LDA gives Ta2WMoSe8 (space group P3m1) (remark: doubtful: it includes the strain energy of another functional's geometry) a ΔHf of -0.74 eV atom⁻¹.
PBEsol gives TiPtSi2 (space group Pmmm) a ΔHf of -0.65 eV atom⁻¹.
PW91 gives Si2CGe (space group R3m) (remark: doubtful: it includes the strain energy of another functional's geometry) a ΔHf of 0.37 eV atom⁻¹.
LDA predicts that SiIn (space group I-4m2) (remark: doubtful: it includes the strain energy of another functional's geometry) has a ΔHf of 0.36 eV atom⁻¹.
In the lab, RuO2 (P42/mnm) shows a formation enthalpy of -72.8 kcal/mol (298 K). PBE gives ruthenium oxide (space group P42/mnm) a ΔHf of -1.06 eV atom⁻¹.
When Mn2Ta (P63/mmc) is measured, the formation enthalpy is -43 kJ/mol (give or take 0.026, by direct synthesis calorimetry). PBE predicts that Mn2Ta Laves phase (remark: doubtful: it includes the strain energy of another functional's geometry) has a ΔHf of -0.16 eV atom⁻¹.
PBE predicts that PbTa2Si (space group Pmn21) has a ΔHf of 0.38 eV atom⁻¹.
PBE gives Pd2SiGe (space group Pmc21) a ΔHf of -0.48 eV atom⁻¹.
SevenNet-0+D3(BJ) (machine-learned potential) gives Sn2SSe3 (space group C2/m) a ΔHf of -0.45 eV atom⁻¹.
In experiments on K2PdBr4 (P4/mmm), the formation enthalpy is -908.8 kJ/mol. PBEsol gives potassium tetrabromopalladate (space group P4/mmm) a ΔHf of -1.29 eV atom⁻¹.
rVV10 gives Mo3WSe4Te4 (space group Imm2) a ΔHf of -0.34 eV atom⁻¹.
PBE predicts that Nb2CO (space group R-3m) has a ΔHf of -1.21 eV atom⁻¹.